RbAlAsH (R3m) was studied in DFT-PBEsol, where its E$_{form}$ equals -0.44 eV per atom. Within MACE-MPA-0 (machine-learned potential), AsCuSe (Pnma) is found to have an atomic volume of 22.2 Å3/atom. When AsCuSe (Pbcn) is measured, the volume is 21.29 Å³/atom (diffraction). Within TM, CaCu$_2$O$_3$ (Pmmn) is found to have a density of states within about 0.4 eV of the Fermi energy of 0.285 states/eV per atom. CrNV (P31m) (1/1 superlattice) was studied in DFT-r2SCAN, where its density of states within about 0.4 eV of the Fermi energy equals 0.869 states/eV per atom. Within PET-MAD-S 1.6 (machine-learned potential), Mg$_4$Pd$_3$Pt$_3$Ta$_2$ (Pmma) (2/2 superlattice) is found to have an E$_{form}$ of -0.69 eV per atom. A sheet of S$_2$SnZn was studied in DFT-HSE06, where its calculated E$_{gap}$ equals 1.50 eV. AlB$_4$Mg (P6/mmm) (2/2 superlattice) was studied in OFR2, where its density of states within about 0.4 eV of the Fermi energy equals 0.108 states/eV per atom. Within TM, ordered PdAl$_{0.5}$Ga$_{0.5}$ (P4/mmm) (1/1 superlattice) is found to have an E$_{form}$ of -0.73 eV per atom. ordered TiSe$_{0.5}$S$_{0.5}$ (P$\bar{6}$m2) (1/1 superlattice) was studied in DFT-HSE06, where its density of states within about 0.4 eV of the Fermi energy equals 0.154 states/eV per atom. A sheet of NbSeTe (parallel-stacked bilayer with Se in the hollow position) was studied in DFT (LDA), where its density of states within about 0.2 eV of the Fermi energy equals 0.991 states/eV per atom. Within DFT (LDA), CoCrSi (P6$_3$/mmc) is found to have a magnetic moment per atom of 0.00 μB/atom. Within PET-MAD-S 1.6 (machine-learned potential), ordered SnPbS$_{0.5}$Se$_{0.5}$Te (R3m) (2/2 superlattice) is found to have an E$_{form}$ of -0.46 eV per atom. A sheet of HfSSe (bilayer, parallel stacking, Se over Hf) was studied in PET-OMat-S+D3(BJ) (machine-learned potential), where its interlayer binding energy E$_b$ of the two sheets equals 0.353 J/m2. CdHgSeS (R3m) (1 + 1 superlattice) was studied in DFT-r2SCAN, where its density of states within about 0.4 eV of the Fermi energy equals 0.362 states/eV per atom. Within DFT-HSE06, CoMn$_3$ (Pmmn) is found to have a calculated E$_{gap}$ of 0.00 eV. Hg$_5$Se$_2$Te$_4$Zn (P3m1) was studied in Stillinger-Weber (force field), where its atomic volume equals 30.9 Å3/atom.